Computed values

We ran B3LYP on tetragonal Mn2Sb (P4/nmm, No. 129) and found that its magnetic moment is 0.30 μB/atom. In the lab, it shows a saturation moment per atom of 0.633 μB. When half-Heusler NbFeSb is calculated with HSE, the magnetic moment is 0.00 μB/atom. We ran rev-vdW-DF2 on HgCr2Se4 (Fd-3m) and found that its magnetic moment is 0.86 μB/atom. In experiments on it, the saturation moment per atom is 0.806 μB (spinel). We ran PBE+D3 on GdAg2 (I4/mmm, No. 139) (remark: in its own antiferromagnetic order) and found that its magnetic moment is 0.00 μB/atom. When orthorhombic WTe2 is calculated with HSEsol, the magnetic moment is 0.00 μB/atom. When hexagonal CrH (P6_3/mmc, No. 194) is calculated with optB86b-vdW, the magnetic moment is 0.00 μB/atom. We ran r2SCAN+rVV10 on hexagonal Laves phase LaOs2 and found that its magnetic moment is 0.00 μB/atom. We ran DFT-LDA on CeCu2Si2 (I4/mmm, No. 139) and found that its magnetic moment is 0.00 μB/atom. We ran AM05 on GdRh2 (Fd-3m, No. 227) and found that its magnetic moment is 2.33 μB/atom. Experimentally, GdRh2 (Fd-3m) has a saturation moment per atom of 2.343 μB (magnetisation in fields up to 50 kOe). When ErFeO3 (Pnma, No. 62) is calculated with GGA-PBE (remark: in its own antiferromagnetic order; 4f moments left out), the magnetic moment is 0.00 μB/atom. We ran HSE on cubic Laves phase ScCo2 (remark: in its own antiferromagnetic order) and found that its magnetic moment is 0.00 μB/atom. We ran optB88-vdW on Nb3Au (Pm-3n, No. 223) and found that its magnetic moment is 0.00 μB/atom. We ran revTPSS on Fe2As (P4/nmm) (remark: in its own antiferromagnetic order) and found that its magnetic moment is 0.00 μB/atom. When marcasite CrSb2 is calculated with DFT-LDA (remark: in its own antiferromagnetic order), the magnetic moment is 0.00 μB/atom. When CrSb2 (I4/mcm) is measured, the saturation moment per atom is 0.4 μB (saturation moment). When V2CAs (P63/mmc) is calculated with revPBE, the magnetic moment is 0.00 μB/atom. We ran r2SCAN+rVV10 on UB4 (P4/mbm) (remark: in its own antiferromagnetic order) and found that its magnetic moment is 0.00 μB/atom. When spessartine (Mn3Al2Si3O12) is calculated with HSEsol (remark: in its own antiferromagnetic order), the magnetic moment is 0.00 μB/atom. We ran HSEsol on YBCO (Ba2YCu3O7) and found that its magnetic moment is 0.01 μB/atom. We ran r2SCAN+D3 on cubic FeV2O4 (remark: D3 may have made this false; in its own antiferromagnetic order) and found that its magnetic moment is 0.00 μB/atom. When it is measured, the saturation moment per atom is 0.151 μB (spinel). When CrF2 (P2_1/c, No. 14) is calculated with LAK, the magnetic moment is 1.33 μB/atom. When B2 ScIr (Pm-3m, No. 221) is calculated with vdW-DF-cx, the magnetic moment is 0.00 μB/atom. When Mn5Si3-type Ti5Si3 is calculated with r2SCAN0, the magnetic moment is 0.11 μB/atom. When spinel LiTi2O4 (Fd-3m) is calculated with r2SCAN0, the magnetic moment is 0.07 μB/atom. We ran GGA-PBE on Fe2MnGa (Fm-3m, No. 225) (remark: in its own antiferromagnetic order) and found that its magnetic moment is 0.00 μB/atom.